Ga₃NPSb (No. 156), applied [0001]–[11-20] shear of +2.25%
functional: PET-OMat-S (machine-learned potential)
energy relative to the unstrained cell: 0.906 meV/atom
shear stress: 0.646 GPa

Ta₃NbCo₄Ge₄ (No. 215), +1% uniaxial strain parallel to [110]
functional: HSE12
lowest optical phonon at the zone centre (negative if imaginary): 119.4 cm⁻¹

FeIr2Rh (I-4m2), at 4 GPa
functional: r2SCAN+rVV10
net magnetic moment: 0.89 μB per atom

lead zirconium oxide (No. 11), P = 4 GPa
functional: r2SCAN
static dielectric constant: 28.3
experimental value: PbZrO3 (Pbam) at ambient pressure: static permittivity = 200

barium triselenide (No. 113), +2.4% uniaxial strain parallel to [100]
functional: PET-MAD-S 1.6 (machine-learned potential)
volume: 29.0 Å³ per atom
experimental value: unstrained BaSe3 (P-421m): volume = 28.15 Å³/atom (diffraction)

MgCd₂S₃ (No. 164)
functional: HSE06
computed band gap: 1.92 eV

CaPtNiGa₂ (No. 119)
functional: PBEsol
lowest optical phonon at the zone centre (negative if imaginary): 101.7 cm⁻¹
resistivity from phonons at 300 K (in the basal plane): 22.39 μΩ cm
resistivity from phonons at 300 K (along c): 13.85 μΩ cm
electron-phonon coupling constant λ: 0.314
electrons' mean free path at 300 K: 8.012 nm

ordered CdS₀.₂₅Se₀.₇₅ (No. 121)
functional: DD-r2SCANH
computed band gap: 1.98 eV

CsGaSe₂ (No. 15)
functional: r2SCAN
volume: 35.0 Å³ per atom

GaSeS (No. 53)
functional: revTPSS
hole mass (harmonic mean over directions): 0.626 m_e

Ag₃NbS₂Se₂ (No. 35)
functional: PBEsol
volume: 27.0 Å³ per atom

Rb2LiScF6 (Fm-3m)
functional: PBEsol
lowest optical phonon at the zone centre (negative if imaginary): 96.76 cm⁻¹
mean electronic relative permittivity: 2.345
long-wavelength refractive index (mean over directions): 1.531
birefringence (extraordinary less ordinary index): 0.000

TiReSi (No. 189)
functional: PBEsol
volume: 14.1 Å³ per atom

Ti3Ir2Pt (P4/mmm), +1.2% biaxial strain in the (001) plane
functional: HSE06
density of states within about 0.2 eV of the Fermi level: 0.716 states/eV per atom
mean in-plane stress, positive in tension: 4.478 GPa

ZrSi2 (Cmcm)
functional: MS-B86bl
volume: 16.7 Å³ per atom
experimental value: volume = 16.71 Å³/atom (diffraction)

GaGeBi (R-3m)
functional: r2SCAN
density of states within about 0.2 eV of the Fermi level: 0.135 states/eV per atom